Simulation summary

At the SCAN+rVV10 level, orthorhombic ordered K2Si0.5Ge0.5As2 (I222) shows a calculated Eg^dir of 1.307 eV.

Experiment gives GaNi2V (Fm-3m) a volume of 12.23 Å³/atom (diffraction). At the vdW-DF-C09 level, tetragonal GaNi2V (P4/mmm) shows an atomic volume of 11.7 Å3/atom.

At the r2SCAN meta-GGA level, NiAs-type TiS (under biaxial strain of -1.6% in the (10-10) plane) shows a mean magnitude of the group velocity on the Fermi surface of 2.840 10⁵ m/s, a strain-induced change in total energy of 5.920 meV atom⁻¹ and an average in-plane normal stress (+ tensile, − compressive) of -4.258 GPa.

At the DFT (PBEsol) level, tetragonal Al3AsSb2 (I-4m2) shows a shear sound speed (polycrystalline) of 2.772 km/s and a Debye characteristic temperature from elastic data of 305.9 K.

Experimentally, Y2C (R-3m) has a band gap of 0 eV (metallic, no gap). At the HSE03+SOC level, trigonal Y2C (P-3m1) shows a calculated energy band gap of 0.00 eV.

At the HSE06 hybrid DFT level, cubic ZnBe3Se4 (P-43m) (at 4 GPa) shows a calculated energy band gap of 3.49 eV.

At the r2SCAN meta-GGA level, tetragonal ordered CsO4I0.5Br0.5 (I-4m2) (under biaxial strain of +1.5% in the (001) plane) shows a strain-induced change in total energy of 0.876 meV atom⁻¹ and an average in-plane normal stress (+ tensile, − compressive) of 0.426 GPa.

According to DFT (PBEsol), cubic AlCoVLi (F-43m) (under biaxial strain of +1.2% in the (001) plane) (remark: without LO-TO splitting) has a top zone-centre optical mode of 524 cm^-1.

According to DFT (PBEsol), tetragonal YLaMg (I4mm) ([110]–[001] shear strain: +2.25%) has a density of states within about 0.4 eV of the Fermi energy of 1.173 states/eV per atom, a strain-induced change in total energy of 1.820 meV atom⁻¹ and a τ of 0.876 GPa.

At the PET-MAD-S 1.6+D3(BJ) (machine-learned potential) level, trigonal ordered In0.25Ga0.75Se0.875S0.125 (P3m1) shows a formation energy per atom of -0.68 eV atom⁻¹.

According to LAK, hexagonal AlAu (P63/mmc) (keeping the AuSn lattice) has a density of states within about 0.2 eV of the Fermi energy of 0.513 states/eV per atom and a mean magnitude of the group velocity on the Fermi surface of 8.707 10⁵ m/s.

At the SevenNet-l3i5 (machine-learned potential) level, rhombohedral Ni2YGe (R-3m) (remark: without LO-TO splitting) shows a top zone-centre optical mode of 254 cm^-1.